Compound & Space group & System & Theory & Remark & m$_e$* [mₑ] & observed \\
\hline
Y2NiZnO6 & R-3 & on the lattice of Y2PdZnO6 & HSE & - & 1.46 & - \\
pentafluorophenylsilver (AgC$_6$F$_5$) & Cmcm & strained +2.25% in shear between [001] and [100] & GLLB-SC & - & 1.69 & - \\
Ba$_3$MgS$_9$Ta$_2$ & P-3m1 & - & GGA-PBEsol & doubtful: the gap is so narrow that the bands may be inverted & 0.22 & - \\
CuAu-ordered GaInP$_2$ & P-4m2 & biaxial ε$_∥$ = -2.4%, (001) plane & mBJ & doubtful & 0.25 & GaInP2 (alloy, F-43m): electron mass 0.092 m_e (film, optically detected cyclotron resonance) \\
O$_6$ScTaZr & P-31c & - & GGA-PBEsol & - & 1.28 & - \\
C3H9ClSn & P21/m & at 2 GPa & DFT-LDA & - & 1.32 & - \\
Mn$_4$Si$_7$ & P-4c2 & +1.6% axial strain in the [001] direction & r²SCAN & - & 1.76 & - \\
AsO$_8$SbSrZr & Cm & - & AM05 & - & 0.64 & - \\
cadmium orthostannate (Cd$_2$SnO$_4$) & Fddd & - & HSE & - & 0.21 & Cd2SnO4 (alloy, Fd-3m): electron mass 0.33 m_e (film, conductivity) \\
Ag$_2$GaGeO$_6$Y & C2 & at 3 gigapascals & GGA-PBEsol & - & 0.49 & - \\
2H-tin(IV) sulfide & P-3m1 & strained +1.2% in shear between [1-100] and [11-20] & r²SCAN+D3(BJ) & doubtful & 0.43 & - \\
CaZnGe2O6 & R-3 & - & HSE & - & 0.38 & - \\